DFT results

DFT (PBE) predicts that YTaO₄ in P4̄m2, No. 115 (at a pressure of 8 GPa) has a calculated energy band gap of 2.44 eV. Measurements on YTaO4 (phase not stated) at ambient pressure find an optical gap of 5.1 eV (absorbance spectrum).

PET-OMAD-S (machine-learned potential) predicts that Hf₃TiO₈ in Immm, No. 71 (biaxial ε∥ = +0.75%, (001) plane) has an elastic strain energy of 2.375 meV per atom and an average in-plane stress (tensile positive) of 4.222 GPa.

DFT-LDA gives TiTaCN in R3m, No. 160 (at a pressure of 2 GPa) a mean atomic volume of 10.0 Å^3/atom.

DFT (PBE) predicts that NiCu₃ in C2/m, No. 12 (biaxial ε∥ = +2.25%, (001) plane) has a DOS near EF (about ±0.2 eV) of 0.524 states/eV per atom.

DFT-LDA predicts that Cr₂SiO₄ in Fddd, No. 70 has a largest on-site spin moment of 3.454 μ_B.

PET-OMat-S (machine-learned potential) gives Al2O3 in Pna21 (+2.4% biaxial strain in the (010) plane) a mean atomic volume of 9.5 Å^3/atom. When unstrained Al2O3 (Pna21) is measured, the volume is 8.97 Å³/atom (diffraction).

PET-MAD-S 1.6 (machine-learned potential) predicts that Hf₂Nb₂C₃N in R3m, No. 160 has a frequency of the lowest Γ-point optical mode (negative values denote imaginary frequencies) of 89.27 cm⁻¹.

DFT (PBE) predicts that KLi₆BiO₆ in R3̄m, No. 166 ([11̄00] axis strained uniaxially by +0.5%) has a conduction-band effective mass of 0.50 m0.

mBJ gives Pb₂HfSnO₆ in P4/mmm, No. 123 a hole effective mass mh* harmonically averaged over directions of 0.629 m0.

PET-OMat-S (machine-learned potential) gives BAl₅N₅P in P3m1, No. 156 ([0001] axis strained uniaxially by +1.6%) an elastic strain energy of 2.932 meV per atom and a uniaxial stress (+ tensile, − compressive) of 5.336 GPa.

DFT (PBE) predicts that orthorhombic BaTiO₃ has a heat of formation of -3.10 eV atom⁻¹. As measured, BaTiO3 (P4mm) has a formation enthalpy of -1660 kJ/mol, or -3.441 eV/atom (298 K, Barin's thermochemical tables).

rev-vdW-DF2 gives Ge2Ga2Te5 in P-3m1 (+1.6% biaxial strain in the (0001) plane) a mean atomic volume of 27.4 Å^3/atom.

PBE+D3(BJ) gives wurtzite CdTe in P63mc a mean atomic volume of 34.9 Å^3/atom. In the lab, CdTe (F-43m) shows a volume of 34.01 Å³/atom (diffraction).

PET-OMat-S (machine-learned potential) gives Hf₃ScTi₄Si₈ in Pm, No. 6 (biaxial ε∥ = +2.4%, (001) plane) a mean atomic volume of 16.8 Å^3/atom.

DFT-LDA gives RuCuAl₄ in P4/mmm, No. 123 a DOS near EF (about ±0.2 eV) of 0.350 states/eV per atom.

DFT (PBEsol) predicts that Cs2SnF6 in P-3m1 has a heat of formation of -2.79 eV atom⁻¹.

r²SCAN+rVV10 predicts that BiGaSe₂Te in R3m, No. 160 has a calculated Eg^dir of 1.009 eV.

DFT (PBEsol) gives Hf3AuZn2 in P-3m1 (+2% uniaxial strain along [0001]) a DOS near EF (about ±0.2 eV) of 0.913 states/eV per atom, an elastic strain energy of 2.447 meV per atom and a uniaxial stress (+ tensile, − compressive) of 2.216 GPa.

AM05 gives MnVP₂ in P3̄m1, No. 164 a DOS near EF (about ±0.2 eV) of 0.754 states/eV per atom, an average band velocity magnitude at EF of 2.456 10⁵ m/s, a degree of spin polarisation around EF of 12.92 % and a largest on-site spin moment of 1.368 μ_B.

DFT (PBE) predicts that LaAg₃Si₂ in P6/mmm, No. 191 has a DOS near EF (about ±0.2 eV) of 0.483 states/eV per atom, a Voigt–Reuss–Hill shear modulus of 34.83 GPa, an E_Hill of 92.01 GPa, an elastic tensor component C11 of 129.7 GPa, an elastic tensor component C12 of 64.77 GPa and an elastic tensor component C13 of 58.40 GPa.

DFT (PBE) predicts that AgCoO2 in P4/mmm (at 16 GPa) (remark: not the ground state) has a DOS near EF (about ±0.2 eV) of 1.064 states/eV per atom, an average band velocity magnitude at EF of 2.324 10⁵ m/s, a degree of spin polarisation around EF of -65.01 % and a largest on-site spin moment of 2.562 μ_B.

DFT (PBEsol) predicts that CoCu in Pmm2, No. 25 has a DOS near EF (about ±0.2 eV) of 1.080 states/eV per atom, a degree of spin polarisation around EF of -68.68 % and a largest on-site spin moment of 1.537 μ_B.

revPBE predicts that LiGaSe₂ in Ama2, No. 40 (remark: doubtful: it includes the strain energy of another functional's geometry) has a heat of formation of -0.88 eV atom⁻¹.

DFT (PBEsol) predicts that Sr2HfSnO6 in P4/mmm (at 5 GPa) has a conduction-band effective mass of 0.32 m0.

r2SCAN meta-GGA gives Zr2CIn MAX phase in P63/mmc a mean atomic volume of 18.4 Å^3/atom.

GFN1-xTB (tight binding) predicts that TiO2 in Pnma (+0.75% shear strain between [100] and [001]) (remark: doubtful: it relaxed to a cell whose proportions differ from the given one's by over 8%) has an elastic strain energy of 0.042 meV per atom and a τ of 0.115 GPa.

DFT (PBEsol) gives SrCaTi₂O₆ in P4/mmm, No. 123 a mean atomic volume of 11.6 Å^3/atom.

DFT (PBEsol) gives PdNi₄ in R3̄m, No. 166 (spin polarisation off) a calculated energy band gap of 0.00 eV.

PBE+D3(BJ) gives TaWS3Se in P3m1 (+1% biaxial strain in the (0001) plane) an εzz (z normal to the (0001) plane) of -0.279 %.

DFT (PBE) gives CdMn3Te4 in R3m (+1.6% biaxial strain in the (0001) plane) an εzz (z normal to the (0001) plane) of -1.449 %.

PET-OMat-S (machine-learned potential) gives PbSiS₃ in R3c, No. 161 a mean atomic volume of 28.9 Å^3/atom.

DFT (PBEsol) gives Sr2HfZrO6 in Pmm2 a mean atomic volume of 14.0 Å^3/atom.